Calculated properties

At the r²SCAN level, the (100) facet of Ca-Pd-Bi compound Ca2Pd2Bi (C2/c, monoclinic) (film thickness 4.9 Å) shows a computed band gap of 0.00 eV. According to GGA-PBEsol, the (110) facet of Ti-Mo-Mn compound Ti2MoMn3 (P4/mmm, tetragonal) (film thickness 6.2 Å) has a computed band gap of 0.00 eV. According to HSE06, the (11-20) facet of cesium lead bismuth chloride CsPbBiCl6 (P312, trigonal) (film thickness 3.7 Å) has a computed band gap of 3.95 eV. According to HSE03, the (001) surface of Ta2WC3 (I4/mmm) (13.2 Å film) has a computed band gap of 0.00 eV. According to HSE06, a (100) film of calcium indium nitride CaInN (thickness: approx. 11 Å, indexing: ordered cell, substitution: Hg for outermost In) has a computed band gap of 0.00 eV. According to HSE06, the silver cobalt aluminum sulfide Ag2CoAlS4 (C2, monoclinic) has a computed band gap of 0.00 eV. According to GGA-PBEsol, the (11-20) InAl4As4Sb surface (R3m, rhombohedral) (film thickness 8.3 Å) has a computed band gap of 0.93 eV. According to HSE06, L10 PtHg has a computed band gap of 0.00 eV. According to r²SCAN, the (11-20) facet of hafnium lead carbide (Hf2PbC) (P63/mmc, hexagonal) (film thickness 5.0 Å) has a computed band gap of 0.00 eV. At the GGA-PBEsol level, RhAsP (P21/c, monoclinic) shows a computed band gap of 0.53 eV. According to PBEsol+DMFT, a (0001) film of Ti-In compound Ti4In3 (thickness ≈ 12 Å, indexed as {0001} in the underlying hexagonal cell) has a computed band gap of 0.00 eV. At the LDA level, zinc-blende beryllium telluride shows a computed band gap of 1.86 eV. In experiments on BeTe (F-43m), the band gap is 2.8 eV (indirect). At the HISS level, CoTeMoO6 (P21212) (remark: not the ground state) shows a computed band gap of 4.18 eV. According to HISS, the (110) facet of Nb-Ni-Al compound NbNi2Al (P4/mmm, tetragonal) (film thickness 5.9 Å) has a computed band gap of 0.00 eV. Experiment gives bulk NbNi2Al (Fm-3m) a band gap of 0 eV (a metal, no gap). According to r²SCAN, the Mg-Co-Ga compound Mg2Co3Ga (P63/mmc, hexagonal) has a computed band gap of 0.00 eV. At the LDA level, Ta3TeS (Cmcm, orthorhombic) shows a computed band gap of 0.00 eV. According to HSE06, the (100) surface of MgAg2Cu (I4/mmm) (6.0 Å film) has a computed band gap of 0.00 eV. At the LDA level, the Ti-W-Al compound Ti2WAl9 (Fmmm, orthorhombic) shows a computed band gap of 0.00 eV. According to HSEsol, the (001) surface of IrSbAs (P21/c) (8.8 Å film) has a computed band gap of 0.00 eV. In experiments on bulk IrSbAs (phase not stated), the band gap is 0.4 eV (ceramic, thermal gap, approximate, from data up to 800 K, resistivity vs temperature). According to r²SCAN, the Mg-Pd-Ag-Au compound Mg2Pd2Ag9Au3 (Amm2, orthorhombic) has a computed band gap of 0.00 eV. According to vdW-DF-cx, AlGeTe3 (P-31m, trigonal) has a computed band gap of 1.08 eV. At the r²SCAN level, the (10-11) facet of GST124 (GeSb2Te4) (R-3m, rhombohedral) (film thickness 7.3 Å) shows a computed band gap of 0.00 eV. At the r²SCAN level, the Fe-Ni-Cu compound Fe3Ni2Cu (C2, monoclinic) shows a computed band gap of 0.00 eV. According to LDA, the zirconium vanadium sulfide Zr3VS8 (R-3m, rhombohedral) has a computed band gap of 0.00 eV. At the HSE06 level, the (110) AgBi3O4Br2 surface (Amm2, orthorhombic) (film thickness 5.9 Å) shows a computed band gap of 3.13 eV. At the r2SCAN+D3(BJ) level, the (010) Ba2HfOS3 surface (Immm, orthorhombic) (film thickness 5.0 Å) shows a computed band gap of 3.00 eV. According to HSE12s, a sheet of platinum diselenide (PtSe2) (R-3m, rhombohedral) (3-layer) has a computed band gap of 0.86 eV. As measured, PtSe2 (1T, P-3m1) has a band gap of 1.95 eV (monolayer, film, scanning tunnelling spectroscopy). At the GGA-PBEsol level, the (110) facet of Ti-Ni compound TiNi8 (I4/mmm, tetragonal) (film thickness 15.8 Å) shows a computed band gap of 0.00 eV. At the vdW-DF-C09 level, the Ba-Cu-Sn compound BaCuSn2 (Cmcm, orthorhombic) shows a computed band gap of 0.00 eV. At the LDA level, the (100) facet of Ir-Ni compound Ir4Ni5 (I4/mmm, tetragonal) (film thickness 7.8 Å) shows a computed band gap of 0.00 eV. According to r²SCAN, the rubidium arsenide Rb3As2 (C2/c, monoclinic) has a computed band gap of 0.00 eV. According to GGA-PBEsol, Zr4CN (I41md, tetragonal) has a computed band gap of 0.00 eV.